Calculated properties

We ran GGA-PBEsol on Ca2PdNiZn in Imm2 and found that its average volume per atom is 19.6 Å³ per atom.

When Fe4Al3 in I4/mmm is calculated with MEAM (force field), the average volume per atom is 12.5 Å³ per atom.

Experiment gives Te3SeO8 (P-1) a volume of 14.64 Å³/atom (diffraction). We ran r2SCAN+D4 on Te3SeO8 in Ama2 and found that its average volume per atom is 15.7 Å³ per atom.

We ran GGA-PBEsol on SrB2PtO6 in R-3 (+2% biaxial strain in the (11-20) plane) and found that its average volume per atom is 11.7 Å³ per atom.

When Cr3Mo2WB6 in C2 is calculated with MS0, the average volume per atom is 9.3 Å³ per atom.

When Cu2MnSiSe4 in I-42m (-0.8% biaxial strain in the (001) plane) is calculated with GGA-PBEsol, the average volume per atom is 20.9 Å³ per atom.

When KSe8 in I4/mmm is calculated with HISS, the average volume per atom is 35.5 Å³ per atom.

We ran GGA-PBEsol on InB4NAs4 in R3m and found that its average volume per atom is 14.0 Å³ per atom.

When Hf2GeN4 in I-42d (-2.4% uniaxial strain along [001]) is calculated with r2SCAN meta-GGA, the average volume per atom is 12.6 Å³ per atom.

We ran r2SCAN meta-GGA on ZnIn2SiN4 in I-42m and found that its average volume per atom is 12.7 Å³ per atom.

We ran r2SCAN+D4 on In2Al4AsP3Sb2 in C2 and found that its average volume per atom is 25.0 Å³ per atom.

When Sn2SiGe2 in R3m is calculated with HISS, the average volume per atom is 26.4 Å³ per atom.

In experiments on unstrained MgMoO4 (C2/m), the volume is 13.23 Å³/atom (293 K, diffraction). We ran r2SCAN+rVV10 on wolframite-type magnesium molybdate (-3.6% biaxial strain in the (001) plane) and found that its average volume per atom is 10.3 Å³ per atom.

We ran GGA-PBEsol on HgZn3S2Se2 in Pm and found that its average volume per atom is 22.2 Å³ per atom.

Experiment gives FeGe (P213) a volume of 12.89 Å³/atom (diffraction). We ran HSE06 hybrid DFT on FeGe in Pm-3m and found that its average volume per atom is 11.5 Å³ per atom.

When Cu4Mg2SiGeS8 in Pm is calculated with r2SCAN+rVV10, the average volume per atom is 18.8 Å³ per atom.

We ran DFT-LDA on MgHgZn3Se5 in R3m and found that its average volume per atom is 23.8 Å³ per atom.

When MgAg4P2 in P4_2/mnm is calculated with r2SCAN+D3(BJ), the average volume per atom is 18.1 Å³ per atom.

When Ti6PdCd in Pm-3 is calculated with PET-MAD-S 1.6 (machine-learned potential), the average volume per atom is 16.8 Å³ per atom.

When Pd2Ni4ZnCd5 in I4/mmm (at 3 GPa) is calculated with PET-OMAD-S (machine-learned potential), the average volume per atom is 14.3 Å³ per atom.

As measured, YAu (Pm-3m) has a volume of 22.54 Å³/atom (diffraction). When B2 YAu in Pm-3m is calculated with GGA-PBEsol, the average volume per atom is 22.3 Å³ per atom.

When TiAlO3 in R-3 (-0.5% biaxial strain in the (0001) plane) is calculated with r2SCAN+D3(BJ)-ATM, the average volume per atom is 9.4 Å³ per atom.

Measurements on NiSnF6 (R-3) find a volume of 13.18 Å³/atom (diffraction). When NiSnF6 in R-3 is calculated with MACE-MPA-0 (machine-learned potential), the average volume per atom is 13.8 Å³ per atom.

When unstrained Nb3Rh (Pm-3n) is measured, the volume is 16.73 Å³/atom (diffraction). When A15 Nb3Rh (+1.5% biaxial strain in the (001) plane) is calculated with r2SCAN+SOC, the average volume per atom is 17.4 Å³ per atom.